Calculations on Ir2BaAs2 (space group I4/mmm, No. 139) with PET-MAD-S 1.6 (machine-learned potential) (remark: without LO-TO splitting) yield an ω_max(Γ) of 258 cm^-1.

With HSE06 hybrid DFT, we obtain for CuPt2Mg3 (space group Cmmm, No. 65) a compression modulus of 105 GPa.

Calculations on CsAcTe2 (space group P63/mmc) with r2SCAN+D4+SOC yield a direction-averaged hole mass m_h (harmonic mean) of 0.663 m₀.

With rVV10, we obtain for HfMoS4 (space group Pm) a volume per atom of 20.1 Å³/atom.

Calculations on Sr2CaRuSe6 (space group I4/m) with mBEEF yield a volume per atom of 26.4 Å³/atom.

Calculations on Pd2Au2Zn (space group I4/mmm) with AM05 yield an E_f of -0.34 eV per atom.

Calculations on BaSeI (space group Immm, No. 71) with TASK (remark: doubtful) yield an electron band mass of 1.22 m₀.

Calculations on TaHfWC3 (space group Imm2, No. 44) with MS-B86bl yield an E_f of -0.45 eV per atom.

Calculations on Cd2MgTe3 (space group Cmc21, No. 36) (-1.5% [001] uniaxial strain) with MACE-MPA-0 (machine-learned potential) yield a volume per atom of 35.9 Å³/atom.

Calculations on ZnMgGe2As4 (space group Pc, No. 7) with HISS yield an electron band mass of 0.11 m₀.

With HSE06 hybrid DFT, we obtain for MoCr7 (space group I4/mmm) (+2% biaxial strain in the (001) plane, other dimensions held) a N(E) within ~0.2 eV of E_F of 0.356 states/eV per atom, a strain energy E_s of 20.09 meV atom⁻¹ and an average of the two in-plane principal stresses (tension taken as positive) of 13.06 GPa.

With MVS, we obtain for IrDySi3 (space group I4mm, No. 107) (+2% [100] uniaxial strain) (remark: doubtful: the cells may be in different spin or electronic states, so their differences needn't come from the stated change) a N(E) within ~0.2 eV of E_F of 0.725 states/eV per atom, a spin polarisation in the vicinity of the Fermi level of -68.72 % and a maximum local spin moment of 4.841 Bohr magnetons. When unstrained IrDySi3 (I4mm) is measured, the ordered moment is 8.7 μB (for Dy, average moment, incommensurate modulated structure, 161Dy Mossbauer).

With HSE06 hybrid DFT, we obtain for Sc3Co2Ga (space group P4/mmm) (-2.4% uniaxial strain along [001]) a calculated band gap of 0.00 eV.

Calculations on AuSr2O4 (space group I4/mmm, No. 139) with r2SCAN meta-GGA yield a volume per atom of 14.8 Å³/atom.

With r2SCAN meta-GGA, we obtain for VNO5 (space group P4/nmm, No. 129) a direction-averaged hole mass m_h (harmonic mean) of 2.177 m₀.

Calculations on Li6SbO5I (space group F-43m) (on the lattice of Li6PO5I) with r2SCAN meta-GGA yield a lowest Γ-point phonon frequency excluding acoustic modes (imaginary reported as negative) of 89.83 cm^-1, an orientationally averaged electronic relative permittivity ε_r,∞ of 3.464, a long-wavelength index of refraction (isotropic average) of 1.861 and a birefringence Δn (n_e − n_o) of 0.000.

With HSE06 hybrid DFT, we obtain for In3P2As (space group P3m1, No. 156) a calculated smallest direct gap of 0.951 eV.

Calculations on TiAs (space group P63/mmc) (at 7.5 GPa) with DFT (PBEsol) yield a calculated band gap of 0.00 eV.

With DFT (PBEsol), we obtain for GaAgSiSe4 (space group I-4, No. 82) (same cell size and shape as AgInSiSe4) (remark: without LO-TO splitting) an ω_max(Γ) of 398 cm^-1.

Calculations on AlGa3P3As (space group Amm2, No. 38) with MS0 yield a volume per atom of 21.1 Å³/atom.

With rVV10, we obtain for CoI3 (space group R-3) a calculated band gap of 0.62 eV.

Calculations on AgAlS2 (space group R-3m) (+2% biaxial strain in the (0001) plane) with DFT (PBEsol) yield a calculated smallest direct gap of 2.422 eV. As measured, unstrained AgAlS2 (I-42d) has a band gap of 3.13 eV (single crystal, room-temperature gap).

With HSE06 hybrid DFT, we obtain for Ca2PtGaO6 (space group R-3) (at 16 GPa) a lowest Γ-point phonon frequency excluding acoustic modes (imaginary reported as negative) of 79.97 cm^-1.

With MACE-MPA-0 (machine-learned potential), we obtain for Ir7Zr (space group Fm-3m, No. 225) a polycrystalline longitudinal elastic wave velocity v_l of 5.411 km/s, a shear sound speed (polycrystalline) of 3.046 km/s and a θ_D from the mean sound velocity of 408.2 K.

With WC, we obtain for CaLa2Te3 (space group P-3m1) (+5.4% shear strain between [0001] and [1-100]) a calculated band gap of 0.00 eV.

With DFT-LDA, we obtain for Y4Se3STe2 (space group C2) (remark: doubtful: it includes the strain energy of another functional's geometry) an E_f of -1.79 eV per atom.

With PET-OMAD-S (machine-learned potential), we obtain for SiO2 (space group Ama2) a G_H of 30.56 GPa, a Young's modulus E in the Hill approximation of 64.13 GPa, a Hill-averaged Poisson ratio of 0.049, a polycrystalline longitudinal elastic wave velocity v_l of 5.471 km/s, a shear sound speed (polycrystalline) of 3.767 km/s and a θ_D from the mean sound velocity of 490.2 K. When SiO2 (amorphous) is measured, the Poisson's ratio is 0.17, the longitudinal speed of sound is 5.95 km/s (isotropic glass) and the Debye temperature is 495 K (from elastic constants, low-temperature limit). When SiO2 (amorphous, fused quartz) is measured, the shear modulus is 31.2 GPa (298 K) and the Young's modulus is 73 GPa. When SiO2 (amorphous, fused silica) is measured, the transverse speed of sound is 3763 m/s.

With HSE12s, we obtain for MnSrBaTeO6 (space group F-43m, No. 216) (remark: not the ground state) a magnetization M of 0.50 μB/atom.

With DFT (PBEsol), we obtain for Cu3Na2KP2 (space group R-3m, No. 166) a volume per atom of 19.1 Å³/atom.

With HSE06 hybrid DFT, we obtain for MgCsSbBr6 (space group P312, No. 149) (under an applied pressure of 1.5 GPa) a calculated smallest direct gap of 3.686 eV.

Calculations on In2HgCu2Se3S2 (space group Cm, No. 8) with HSE06 hybrid DFT yield an electron band mass of 0.09 m₀.

Calculations on BiNbLu2O8 (space group C2, No. 5) with HSE06 hybrid DFT yield a calculated band gap of 3.03 eV.